{"compound": "Ta3SbO10", "space_group": "Pm", "method": "r²SCAN0", "computed widest gap near the Fermi level [eV]": 4.516, "computed gap between filled and empty levels [eV]": 4.516}
{"compound": "cubic cesium hexachloroplatinate", "space_group": "Fm-3m", "method": "HSE06@PBE", "computed widest gap near the Fermi level [eV]": 3.454, "computed gap between filled and empty levels [eV]": 3.454, "lab value": "optical gap 2.16 eV (powder)"}
{"compound": "gamma-lithium boron nitride", "method": "HSE06@PBE", "computed widest gap near the Fermi level [eV]": 4.501, "computed gap between filled and empty levels [eV]": 4.501}
{"compound": "gamma-gallium selenide", "system": "under -1.5% of biaxial strain in the (0001) plane", "method": "r²SCAN+rVV10", "computed widest gap near the Fermi level [eV]": 1.596, "computed gap between filled and empty levels [eV]": 1.596, "lab value": "unstrained GaSe (R3m): band gap 2.0 eV"}
{"compound": "rock-salt sodium fluoride", "space_group": "Fm-3m", "method": "PBE0", "computed widest gap near the Fermi level [eV]": 9.239, "computed gap between filled and empty levels [eV]": 9.239, "lab value": "band gap 11.5 eV"}
{"compound": "cubic Zn3Na2Te4", "space_group": "P-43m", "method": "HSE06", "computed widest gap near the Fermi level [eV]": 2.089, "computed gap between filled and empty levels [eV]": 2.089}
{"compound": "orthorhombic Zr3HfO8", "space_group": "Pmm2", "system": "neutral point defect V_{O} (site 4 of 6), 24-atom cell", "method": "revPBE", "computed widest gap near the Fermi level [eV]": 2.532, "computed gap between filled and empty levels [eV]": 1.075}
{"compound": "TaNbO5", "space_group": "Pm", "system": "neutral Ta vacancy, 28-atom cell", "method": "PBE", "remark": "doubtful: the moment doesn't fit the electron count, so bands are partly filled on this k-mesh", "computed widest gap near the Fermi level [eV]": 1.224, "computed gap between filled and empty levels [eV]": 0.000}